Calculated properties

compound & symmetry & case & method & volume [Å³/atom] & observed \\
\hline
Ge1 Ru6 Si3 Zn2 & I4mm, No. 107 & - & r2SCAN & 13 & - \\
magnesium orthosilicate (Mg2SiO4) & P-3m1, No. 164 & - & PET-OMat-S (machine-learned potential) & 11 & Mg2SiO4 (Pnma): volume = 10.31 Å³/atom (77 K, diffraction) \\
Hf4IrAu & P4/mmm & - & PBEsol & 19 & - \\
barium hafnium oxide (Ba4Hf3O10) & I4/mmm, No. 139 & pressurized to 8 GPa & OFR2 & 14 & - \\